Crystal, Space group, Case, Theory, Remark, Result, observed
monoclinic Sn₂Mg₂Se₃Te, "Cm, No. 8", -, DFT (r2SCAN), doubtful, static dielectric constant 83.5, -
trigonal YRbS₂, "P-3m1, No. 164", on the lattice of RbScS2, hybrid DFT (HSE06), -, calculated band gap 3.02 eV, "YRbS2 (R-3m): band gap = 4.04 eV (doped, band edge in photoluminescence excitation)"
trigonal Al₂Ga₄As₅Sb, "P3m1, No. 156", -, DFT (r2SCAN), -, formation energy per atom -0.42 eV per atom, -
tetragonal Au₂Pt₄CdMg₅, "I4/mmm, No. 139", -, DFT (PBEsol), -, atomic volume 16.2 Å3/atom, -
ScAu4Sn, P6/mmm, on the lattice of YAu4Sn, hybrid DFT (HSE06), -, calculated band gap 0.00 eV, -
Li3Ag2AuF6, C2/m, -, DFT (PBEsol), -, lowest zone-centre optic mode frequency (negative when imaginary) 77.93 1/cm; average electronic part of the relative permittivity 4.570; direction-averaged n(0) 2.138, -
cubic FeRuTiGe, "F-43m, No. 216", -, DFT (PBEsol), -, formation energy per atom -0.61 eV per atom, -
orthorhombic GaAuZr₂, "Cmmm, No. 65", -, HSE03, -, lowest zone-centre optic mode frequency (negative when imaginary) 61.27 1/cm, -